crystal	symmetry	case	theory	remark	result	measured
In2Al5As5Sb2	R3m	+2% biaxial strain in the (0001) plane, other dimensions held	DFT-PBE	-	energy relative to the unstrained cell 8.636 meV/atom; mean in-plane stress, positive in tension 2.458 GPa	-
ZnIn₂Se₄ (zinc indium selenide)	Ama2	-	PBE+D3(BJ)	-	volume 27.1 Å³ per atom	ZnIn2Se4 (I-4): volume = 26.60 Å³/atom (diffraction)
MgZnO2	P3m1	-	DFT-r2SCAN	-	lowest optical phonon at the zone centre (negative if imaginary) 134.7 cm⁻¹; mean electronic relative permittivity 3.434; long-wavelength refractive index (mean over directions) 1.853	-
NiS	Fm-3m	+3% uniaxial strain along [111]	DFT-PBE	doubtful	density of states within about 0.4 eV of the Fermi level 0.678 states/eV per atom	-
rock-salt TiN	Fm-3m	-	DFT-PBEsol	-	elastic constant C44 169.8 GPa	C44 = 163 GPa (cubic)
alpha-sodium disulfide	P-62m	(0001) biaxial strain, ε = +1.6%	DFT-PBE	-	hole mass (harmonic mean over directions) 1.109 m_e; energy relative to the unstrained cell 1.920 meV/atom; mean in-plane stress, positive in tension 1.023 GPa	-
CoRhIr₂Cu₂	Pmm2	-	PET-OMat-S (machine-learned potential)	-	bulk modulus 200 GPa	-
face-centered cubic palladium	-	-	TPSS	-	volume 14.9 Å³ per atom	volume = 14.71 Å³/atom (diffraction)